DFT results

Q: What does CHGNet 0.3.0 (machine-learned potential) give for CoZnO2 in P1?
A: The volume is 12.4 Å³ per atom.

Q: What does RPBE give for half-Heusler HfNiSi (+1.5% strain applied along the [001] axis)?
A: The volume is 16.6 Å³ per atom.

Q: What does PBEsol give for ordered Ta0.25Nb0.75O2 in Cmmm (-1% (001) biaxial strain)?
A: The longest distance from O to its first shell of neighbours is 2.099 Å and the strain normal to the (001) plane is 1.290 %.

Q: What does PBEsol give for GdZnPO in R-3m (+1% strain applied along the [1-100] axis)?
A: The net magnetic moment is 1.75 μB per atom.

Q: What does PBE give for B2 iron monoaluminide (-0.8% (001) biaxial strain)?
A: The density of states within about 0.2 eV of the Fermi level is 1.103 states/eV per atom, the mean Fermi velocity is 3.090 10⁵ m/s, the spin polarisation near the Fermi level is -74.88 %, the largest spin moment on one atom is 0.745 μB, the energy relative to the unstrained cell is 1.323 meV/atom and the mean in-plane stress, positive in tension is -2.095 GPa.
In the lab, unstrained FeAl (Pm-3m) shows an ordered moment of 0 μB (for Fe).

Q: What does PBE give for K2SeBr6 in Fm-3m (+2% uniaxial strain along [111])?
A: The volume is 34.1 Å³ per atom.
Experiment gives unstrained K2SeBr6 (Fm-3m) a volume of 30.91 Å³/atom (diffraction).

Task: estimate the PET-OMat-S (machine-learned potential) result for PtNi2CoAl2 in P4mm.
Answer: bulk modulus 172 GPa

Task: estimate the PBEsol result for ScNbGa2Sb2 in Amm2 (+2.4% (001) biaxial strain).
Answer: calculated band gap 0.00 eV

Task: estimate the SevenNet-0 (machine-learned potential) result for LuTbMn4 in F-43m.
Answer: volume 15.5 Å³ per atom

Task: estimate the PBE result for RbCaBr2I in Pmma (remark: doubtful).
Answer: hole mass (harmonic mean over directions) 1.078 m_e

Q: What does r²SCAN+D3(BJ) give for an atomically thin sheet of ordered BiSbTe1.5Se1.5 (+0.8% equibiaxial in-plane strain)?
A: The ionization potential is 5.55 eV.

Q: What does MACE-MPA-0 (machine-learned potential) give for Ga2AlAs3 in P3m1?
A: The volume is 23.5 Å³ per atom.

Q: What does PBEsol give for CuVOTe in P4/nmm (+0.5% (001) biaxial strain)?
A: The lattice constant a is 3.607 Å, the lattice constant c is 9.384 Å, the density is 7.021 g/cm³, the mean distance to the nearest neighbour is 2.312 Å, the shortest distance from Te to its first shell of neighbours is 2.653 Å and the longest distance from Te to its first shell of neighbours is 2.653 Å.

Q: What does PBEsol give for Mo4InSe8 in F-43m (uniaxially strained by +3% along [110], zero transverse strain) (remark: doubtful: the cells may differ in a second way, such as a distortion that only some of them made, so their differences needn't come from the stated change)?
A: The largest spin moment on one atom is 0.199 μB, the energy relative to the unstrained cell is 3.418 meV/atom and the uniaxial stress, positive in tension is 3.219 GPa.

Q: What does PET-OMAD-S (machine-learned potential) give for ordered GeS0.75Te0.25 in R-3m (remark: without LO-TO splitting)?
A: The highest zone-center phonon frequency is 243 cm⁻¹.

Q: What does GFN1-xTB (tight binding) give for Sn3Si7 in I-4m2 (+1.5% uniaxial strain along [001])?
A: The volume is 25.0 Å³ per atom.

Task: estimate the rev-vdW-DF2 result for CuP2VSe6 in C2.
Answer: density 4.889 g/cm³, mean distance to the nearest neighbour 2.307 Å, lattice constant a 6.266 Å, lattice constant b 10.86 Å, lattice constant c 6.821 Å and β of the conventional cell 107.9 °

Q: What does PBEsol give for β-FeP4 in C2/c (-1.5% biaxial strain in the (001) plane)?
A: The lattice constant a is 4.938 Å, the lattice constant b is 10.15 Å, the lattice constant c is 11.03 Å, the density is 4.316 g/cm³, the mean distance to the nearest neighbour is 2.158 Å and the shortest distance from Fe to its first shell of neighbours is 2.133 Å.
In experiments on FeP4 (C2/c), a = 5.054, b = 10.407, c = 11.069 Å (crystal structure determination, on the paper's own axes). In experiments on unstrained FeP4 (monoclinic, P21/c), the density is 4.13 g/cm³ (298 K, X-ray density).

Task: estimate the PBE+U result for LiNiI3O9 in P-1.
Answer: formation energy -1.09 eV per atom

Task: estimate the HSE06@PBE result for beta-GaS in P63/mmc (+1.5% biaxial strain in the (0001) plane).
Answer: calculated band gap 2.15 eV
Measurements on unstrained GaS (beta polytype, hexagonal, P63/mmc) find a band gap of 2.59 eV (77 K).

Q: What does HSE06@PBE give for a sheet of In3GaSe4 (+4% biaxial strain in its plane)?
A: The calculated band gap is 1.68 eV.

Q: What does PBE give for LiLaPbP2 in Pmmm (+1.5% strain applied along the [100] axis)?
A: The lattice constant a is 4.141 Å, the lattice constant b is 4.152 Å, the lattice constant c is 6.513 Å, the density is 6.152 g/cm³, the mean distance to the nearest neighbour is 2.709 Å and the shortest distance from La to its first shell of neighbours is 3.144 Å.

Task: estimate the HSE06 result for ordered GeS0.5Se0.25Te0.25 in Cm.
Answer: calculated band gap 1.20 eV

Q: What does PBEsol give for Cd3PbS4 in Cmmm?
A: The density of states within about 0.2 eV of the Fermi level is 0.095 states/eV per atom.

Task: estimate the PBEsol result for NiAuIn in P63/mmc (cell parameters taken from NiCoIn).
Answer: density of states within about 0.2 eV of the Fermi level 0.403 states/eV per atom and largest spin moment on one atom 0.000 μB

Task: estimate the PBE0@PBE result for BiAlO3 in R3m.
Answer: calculated smallest direct gap 4.763 eV

Task: estimate the PBEsol result for scandium oxide (Sc2O3) in R-3c (at 15 GPa).
Answer: lattice constant a 5.220 Å, lattice constant c 13.62 Å, density 4.276 g/cm³, mean distance to the nearest neighbour 2.009 Å and mean distance from the Sc site to its 6 nearest neighbours 2.072 Å
Measurements on Sc2O3 (Ia-3) at ambient pressure find a density of 3.8 g/cm³.

Task: estimate the r2SCAN result for Fe2CoNi in R-3m.
Answer: net magnetic moment 1.99 μB per atom

Q: What does rev-vdW-DF2 give for SrGeS3 in R3m?
A: The formation energy is -0.74 eV per atom.

Q: What does PBEsol give for Na3ScI6 in Fm-3m (at 4.5 GPa)?
A: The volume is 33.6 Å³ per atom.

Task: estimate the LAK result for AgIn in P-6m2.
Answer: density of states within about 0.2 eV of the Fermi level 0.297 states/eV per atom and mean Fermi velocity 11.57 10⁵ m/s

Task: estimate the PET-MAD-S 1.6 (machine-learned potential) result for NbW2Mo3 in C2/m (+1.6% (010) biaxial strain).
Answer: energy relative to the unstrained cell 8.497 meV/atom and mean in-plane stress, positive in tension 5.133 GPa